Simulation summary

We ran B3PW91 on MgCd2S2Se [I4mm] and found that its calculated E_g^dir is 2.726 eV.
We ran AM05 on CoPtPd2Si5 [P3m1] (+3% [0001] uniaxial strain, lateral dimensions fixed) and found that its average DOS within approximately ±0.2 eV of the Fermi level is 0.377 states/eV per atom.
When HfFeCo4 [F-43m] is calculated with HISS, the average DOS within approximately ±0.2 eV of the Fermi level is 0.281 states/eV per atom, the spin polarization near the Fermi level is 23.78 % and the maximum spin magnetic moment on a single atom is 3.313 μB.
When YNaSn2S4 [P2/m] (at the lattice parameters of YAgSn2S4) is calculated with HSE06, the calculated E_g^dir is 1.256 eV.
When AgTlBr2Cl2 [Cm] is calculated with rev-vdW-DF2, the m_e* is 0.41 m_e.
When Mg4CdZnS6 [P2/m] is calculated with optB88-vdW, the calculated E_g^dir is 1.630 eV.
We ran mBEEF on U3Si [I4/mcm] and found that its cell volume per atom is 17.5 Å³ per atom. Measurements on it find a volume of 19.77 Å³/atom (diffraction).
We ran PBEsol on SnGaCl5 [Immm] and found that its calculated E_g^dir is 1.959 eV.